{"compound": "rhombohedral ordered In0.125Ga0.875Sb", "space_group": "No. 160", "method": "DFT-r2SCAN", "volume [Å³/atom]": 29.6}
{"compound": "rock-salt strontium oxide", "space_group": "No. 225", "system": "-1.2% (110) biaxial strain", "method": "PBEsol+D3", "volume [Å³/atom]": 16.4, "lab value": "unstrained SrO (Fm-3m): volume 14.99 Å³/atom (diffraction)"}